Compound & Space group & System & Method & Remark & Calculated band gap [eV] & experimental value \\
\hline
half-Heusler NbFeSb & - & - & DD-r2SCANH with spin-orbit coupling & - & 0.97 & band gap 0.51 eV (at an unstated temperature, from high-temperature transport measurements) \\
silver cadmium gallium telluride (AgCdGaTe$_3$) & #8 & - & hybrid DFT (HSE06) & - & 0.75 & - \\
Cd$_2$ZnSe$_2$S & #36 & - & hybrid DFT (HSE06) & - & 1.98 & - \\
barium zinc oxide (Ba$_3$ZnO$_4$) & #62 & - & hybrid DFT (HSE06) & - & 3.11 & - \\
Sc4TaN5 & Immm & - & DFT (r2SCAN) & - & 0.00 & - \\
Sc$_2$SiS & #166 & - & hybrid DFT (HSE06) & - & 0.00 & - \\
PdS$_2$Cl$_6$ & #2 & - & hybrid DFT (HSE06) & - & 2.86 & - \\
calcium aluminum oxide (CaAl$_2$O$_4$) & #4 & - & r2SCANh & - & 5.86 & - \\
Mg$_2$OS & #59 & - & DD-r2SCANH & - & 5.42 & - \\
CdTeSe$_2$ & #4 & no spin & HSE06+D3 & - & 1.17 & - \\
Sc4Hf3O12 & P-1 & - & hybrid DFT (HSE06) & - & 6.02 & - \\
In2GeSe & I-42d & - & hybrid DFT (HSE06) & - & 0.48 & - \\
La$_2$Pd$_5$Ga$_3$ intermetallic & #72 & - & DFT (r2SCAN) & - & 0.00 & - \\
Cu$_2$HgSiTe$_3$S & #8 & - & hybrid DFT (HSE06) & - & 0.78 & - \\
CdSn3Nb2O9 & Cm & - & G0W0 with spin-orbit coupling & - & 3.52 & - \\
gallium aluminum antimonide (Ga$_4$AlSb$_5$) & #44 & - & r2SCAN+rVV10 & - & 0.77 & Al0.2Ga0.8Sb (alloy, F-43m): band gap 0.94 eV (300 K, cast ingot, p-type 8.6e17 to 2.8e18 cm-3, optical) \\
TbSBr & #14 & - & hybrid DFT (HSE06) & 4f levels left out & 3.58 & - \\
indium sulfide (InS) & #156 & - & hybrid DFT (HSE06) & - & 0.98 & InS (Pnnm): band gap 1.9 eV (single crystal, 300 K, optical measurements) \\
Gd4SiS3 & I4/mmm & - & hybrid DFT (HSE06) & - & 0.00 & - \\
lead bismuth telluride (PbBi$_4$Te$_7$) & #164 & - & hybrid DFT (HSE06) & - & 0.74 & band gap 0.2 eV \\
magnesium zinc sulfide (MgZn$_2$S$_3$) & #9 & - & DD-RSH-CAM with spin-orbit coupling & - & 4.51 & - \\
spinel Y$_2$CdS$_4$ & - & - & DFT (r2SCAN) & - & 1.57 & - \\
lanthanum gold oxide (LaAuO$_2$) & #11 & - & DFT (r2SCAN) & - & 2.89 & - \\
BaZnSiO$_4$ & #173 & - & hybrid DFT (HSE06) & - & 5.52 & - \\